## HfO₆Pb₂Ti in Imm2, #44
HISS+SOC results
volume: 13.9 Å³ per atom

## AsCuZn in P6₃mc, #186
DFT-HSE06 results
volume: 18.2 Å³ per atom

## AuBiS₂ in R3̄m, #166
DFT-r2SCAN results
volume: 28.6 Å³ per atom

## BNi in Pnma, #62
DFT-r2SCAN results
volume: 7.9 Å³ per atom
experimental value: BNi (Cmcm): volume = 8.02 Å³/atom (diffraction)

## AlGa₅N₆ in Cmmm, #65, (001) biaxial strain, ε = -1%
DFT-PBEsol results
volume: 9.1 Å³ per atom

## AsAuO₄ in C2/c, #15
WC results
remark: doubtful: it relaxed to a cell whose proportions differ from the given one's by over 8%
volume: 16.1 Å³ per atom

## Bi2Se2IBr in Pm
MACE-MPA-0+D3(BJ) (machine-learned potential) results
volume: 33.1 Å³ per atom

## Li₂Se₄SnTh in P2/m, #10, (001) biaxial strain, ε = -3%
DFT-r2SCAN results
volume: 24.0 Å³ per atom

## AuCo₄Ti in F4̄3m, #216
r2SCAN+rVV10 results
remark: doubtful
volume: 12.6 Å³ per atom

## chalcopyrite CuInS₂
WC results
volume: 21.2 Å³ per atom
experimental value: volume = 21.04 Å³/atom (diffraction)

## A15 V3Ir in Pm-3n, +2.4% biaxial strain in the (111) plane
r2SCAN+D3(BJ) results
volume: 13.6 Å³ per atom
experimental value: unstrained V3Ir (Pm-3n): volume = 13.70 Å³/atom (diffraction)

## NBrCl in P-1
r2SCAN+D3(BJ) results
volume: 27.2 Å³ per atom